First-principles data

Crystal & Space group & Case & Theory & Remark & Result & observed \\
\hline
Mo4As3P & C2 & +1% biaxial strain in the (100) plane, other dimensions held & DFT-LDA & - & mean distance to the nearest neighbour 2.486 Å; shortest distance from Mo to its first shell of neighbours 2.467 Å; longest distance from Mo to its first shell of neighbours 2.570 Å & - \\
Pb$_{2}$HfTiO$_{6}$ & P4/mmm, tetragonal & - & MACE-MPA-0 (machine-learned potential) & - & lowest optical phonon at the zone centre (negative if imaginary) -241.1 cm⁻¹ & - \\
PtCu$_{3}$ & Pm$\bar{3}$m, cubic & fixed PtNi$_{3}$ cell & EAM (force field) & - & bulk modulus 202 GPa & - \\
Zn2SnGeN4 & Pc & +1.5% uniaxial strain along [001] & DFT (PBE) & - & volume 12.9 Å³/atom & - \\
In$_{2}$AlPAs$_{2}$ & P3m1, trigonal & - & HSE06 hybrid DFT & - & calculated band gap 1.17 eV & - \\
EuIr$_{2}$In$_{9}$ & P6/mmm, hexagonal & - & PBE+U & - & lattice constant a 9.023 Å; lattice constant c 4.273 Å & - \\
Sn4Ge3Si3 & Imm2 & - & PET-OMAD-S (machine-learned potential) & - & volume 26.3 Å³/atom & - \\
R8 Si & R$\bar{3}$, rhombohedral & under uniaxial strain of +0.5% in the [0001] direction & SCC-DFTB (tight binding) & - & volume 18.2 Å³/atom & unstrained Si (Fd-3m): volume 20.02 Å³/atom (diffraction) \\
VPtSi & F$\bar{4}$3m, cubic & fixed VRuSi cell & DFT (PBEsol) & - & elastic Debye temperature 311.8 K & - \\
CdIn2HfO6 & P-6m2 & - & DFT (PBE) & - & density of states within about 0.2 eV of the Fermi level 0.111 states/eV per atom & - \\
SrPbZr$_{2}$O$_{6}$ & Pmm2, orthorhombic & - & SevenNet-l3i5 (machine-learned potential) & - & volume 15.1 Å³/atom & - \\
La$_{3}$FeAl$_{2}$O$_{9}$ & P4/mmm, tetragonal & - & WC & - & density of states within about 0.4 eV of the Fermi level 0.184 states/eV per atom; spin polarisation near the Fermi level -59.14 % & - \\
KCrAs$_{2}$O$_{7}$ & C2, monoclinic & - & DFT (PBE) & - & largest spin moment on one atom 3.043 μB & - \\
Si$_{3}$P$_{4}$ & P6$_{3}$/m, hexagonal & external pressure of 4 GPa & RPBE & doubtful: so small a gap may close between the k-points & calculated band gap 0.03 eV & - \\
NbTiCo$_{4}$ & F$\bar{4}$3m, cubic & - & SevenNet-0 (machine-learned potential) & without LO-TO splitting & highest zone-center phonon 358 cm-1 & - \\
GeSi$_{2}$N$_{4}$ & R3m, rhombohedral & (11$\bar{2}$0) plane strained biaxially by +2.4% & GFN1-xTB (tight binding) & - & volume 9.8 Å³/atom & - \\
SiGe$_{15}$ & P3m1, trigonal & (0001) plane strained biaxially by +2% & SevenNet-l3i5 (machine-learned potential) & - & energy relative to the unstrained cell 6.288 meV/atom; mean in-plane stress, positive in tension 2.058 GPa & - \\
WMoO6 & - & sheet & DFT (PBE) & doubtful & ionization potential 8.16 eV & - \\
MgHgSe$_{2}$ & P3m1, trigonal & - & PET-OMat-S (machine-learned potential) & - & shear modulus (Hill average) 14.98 GPa; Young's modulus (Hill average) 40.30 GPa; elastic constant C11 64.86 GPa; elastic constant C12 36.89 GPa; elastic constant C13 28.81 GPa; elastic constant C33 70.83 GPa & - \\
Ag & C2/m & -1.2% biaxial strain in the (001) plane & DFT (PBE) & - & longest distance from Ag to its first shell of neighbours 2.947 Å; strain normal to the (001) plane 1.642 % & - \\
Al5P2As2Sb & I-4m2 & - & GFN1-xTB (tight binding) & - & volume 22.2 Å³/atom & - \\
Sn$_{3}$Si$_{2}$C$_{3}$ & Pm, monoclinic & - & PET-MAD-S 1.6 (machine-learned potential) & without LO-TO splitting & highest zone-center phonon 845 cm-1 & - \\
RbSO2F (rubidium fluorosulfite) & P2_1/m, monoclinic & (001) plane strained biaxially by +1% & DFT (PBEsol) & - & energy relative to the unstrained cell 0.153 meV/atom; mean in-plane stress, positive in tension 0.422 GPa & - \\
Cr$_{2}$SbTe$_{2}$ & P6$_{3}$/mmc, hexagonal & - & rev-vdW-DF2 & - & density 6.739 g/cm³; mean distance to the nearest neighbour 2.685 Å; lattice constant a 3.913 Å; lattice constant c 17.87 Å; mean distance from the Cr site to its 7 nearest neighbours 2.757 Å & - \\
Cd2SnO4 & Fd-3m & - & DFT (PBEsol) & doubtful: it includes the strain energy of another functional's geometry & energy relative to the Imma structure 102.7 meV/atom & - \\
TaRe$_{2}$ & I4/mmm, tetragonal & - & DFT (PBE) & - & lowest optical phonon at the zone centre (negative if imaginary) 122.6 cm⁻¹ & - \\
BiTaC$_{2}$ & P6$_{3}$mc, hexagonal & - & r2SCAN+rVV10 & - & volume 19.2 Å³/atom & - \\
t-Te & - & (0001) plane strained biaxially by +2% & PBE+D3+SOC & - & volume 34.7 Å³/atom & unstrained Te (P3121): volume 34.00 Å³/atom (diffraction) \\
CoPtCu$_{2}$ & Cmmm, orthorhombic & fixed CoNiCu$_{2}$ cell & DFT (PBE) & - & magnetic moment 0.44 μB/atom & - \\
rock-salt ZnO & - & - & PBE+U & - & calculated band gap 0.77 eV & ZnO (wurtzite, P63mc): band gap 3.4 eV (300 K) \\
Ti$_{2}$Al$_{3}$C$_{4}$ & P6$_{3}$/mmc, hexagonal & - & PET-OMAD-S (machine-learned potential) & - & volume 10.7 Å³/atom & - \\
Cd$_{6}$S$_{2}$Se$_{3}$Te & P3m1, trigonal & - & DFT-LDA & without LO-TO splitting & highest zone-center phonon 289 cm-1 & - \\